Simulation summary

Experiment gives unstrained ZnTe (F-43m) an electron mass of 0.13 m_e. TASK gives wurtzite ZnTe (space group P63mc) (-3% biaxial strain in the (11-20) plane) an average electron effective mass of 0.22 m0.

r2SCAN+D3(BJ) gives Hf3S5Se (space group No. 8) ([010]–[100] shear strain: +1.5%) (remark: doubtful) an average electron effective mass of 0.59 m0.

GGA-PBEsol predicts that GaZnNO (space group No. 29) (+3% uniaxial deformation along [100], cell otherwise fixed) has an average electron effective mass of 0.15 m0.

mBJ gives rubidium lithium copper phosphide (RbLiCuP) (space group No. 11) an average electron effective mass of 0.42 m0.

GGA-PBEsol predicts that AlInB2P4 (space group No. 121) has an average electron effective mass of 0.48 m0.

GLLB-SC gives orthorhombic ZnSiN2 (space group Pna21) an average electron effective mass of 0.34 m0.

rev-vdW-DF2 predicts that indium selenochloride (InSeCl) (space group No. 156) has an average electron effective mass of 0.22 m0.

DFT-LDA gives lanthanum pyrosilicate (La2Si2O7) (space group No. 12) an average electron effective mass of 0.59 m0.

GGA-PBEsol predicts that H3GaNF3 (space group No. 39) (+1.5% (010) biaxial strain) has an average electron effective mass of 0.54 m0.

HSE06 hybrid DFT gives Na3Ba3As2Bi (space group No. 189) an average electron effective mass of 0.13 m0.

HSE06+D3(BJ) gives C8H26Al2N4 (space group No. 2) (external pressure of 1.5 GPa) an average electron effective mass of 1.04 m0.

EV93 predicts that Sc2O2Se (space group No. 164) has an average electron effective mass of 0.80 m0.